Simulation summary

When ordered Hg₀.₃₇₅Zn₀.₆₂₅S₀.₈₇₅Se₀.₁₂₅ (P3m1, no. 156) is calculated with PBEsol, the volume is 21.9 Å³/atom. We ran PET-OMat-S (machine-learned potential) on Rh₂Si₂Y (I4/mmm, no. 139) and found that its volume is 16.5 Å³/atom. When GeO₁₀SnZr₃ (R3m, no. 160) is calculated with r2SCAN, the volume is 10.6 Å³/atom. We ran PBEsol on Fe₆Ni₄PdPt₃ (P1, no. 1) and found that its volume is 12.3 Å³/atom. In experiments on BAs (F-43m), the volume is 13.63 Å³/atom (diffraction). We ran PET-MAD-S 1.6 (machine-learned potential) on cubic BAs (F-43m) and found that its volume is 13.7 Å³/atom. We ran r2SCAN+rVV10 on O₂Y₃ (R3̄m, no. 166) and found that its volume is 17.8 Å³/atom. When Ag₄Sn (C2/m, no. 12) is calculated with MACE-MPA-0 (machine-learned potential) (remark: doubtful), the volume is 19.1 Å³/atom. When Au₆GeIn (Pmmm, no. 47) is calculated with r2SCAN, the volume is 18.5 Å³/atom. When Mn5Ir4 (I4/mmm) is calculated with PBEsol (remark: not the ground state; doubtful), the volume is 12.8 Å³/atom. When C₃TaTi₃ (Cmcm, no. 63) (ε_biax = +0.8% in the (010) plane) is calculated with PET-MAD-S 1.6 (machine-learned potential), the volume is 11.8 Å³/atom. We ran PET-OMAD-S (machine-learned potential) on SnGe2SeTe2 (Cm) (-0.75% uniaxial strain along [010]) and found that its volume is 26.2 Å³/atom. We ran rVV10 on CaGePt₂Si (P4/nmm, no. 129) and found that its volume is 19.1 Å³/atom. Measurements on unstrained Mn4N (Pm-3m) find a volume of 11.57 Å³/atom (diffraction). We ran MACE-MPA-0 (machine-learned potential) on tetramanganese nitride (Mn₄N) (Pm3̄m, no. 221) (-0.8% strain applied along the [111] axis) and found that its volume is 10.4 Å³/atom. We ran HSE06 on Ir₇Ni₂Rh (P3m1, no. 156) and found that its volume is 13.4 Å³/atom. When Mg₄O₅Sr (C2/m, no. 12) (ε_biax = +1.5% in the (001) plane) is calculated with r2SCAN, the volume is 11.4 Å³/atom. We ran MACE-MPA-0 (machine-learned potential) on InNSc₂Y (P4/mmm, no. 123) and found that its volume is 19.5 Å³/atom. When Bi₂Ge₂S₅ (P3̄m1, no. 164) is calculated with r2SCAN+rVV10, the volume is 23.2 Å³/atom. When Nb2ReS6 (Cm) is calculated with r2SCAN+D3(BJ), the volume is 18.4 Å³/atom. We ran mBEEF on FeNiZr₄ (I422, no. 97) and found that its volume is 18.3 Å³/atom. We ran PBEsol on sodium borohydride (NaBH₄) (Cmcm, no. 63) and found that its volume is 9.6 Å³/atom. We ran LDA on Hf₂N₂Zr (R3m, no. 160) (at p = 10 GPa) and found that its volume is 12.9 Å³/atom. When Sn3As4 (P-43m) (at 2 GPa) is calculated with LDA, the volume is 25.0 Å³/atom. We ran rev-vdW-DF2 on S₅TeTi₃ (P31m, no. 157) and found that its volume is 20.4 Å³/atom. We ran r2SCAN on HfTi3O8 (Cm) (+1% biaxial strain in the (100) plane) and found that its volume is 12.1 Å³/atom.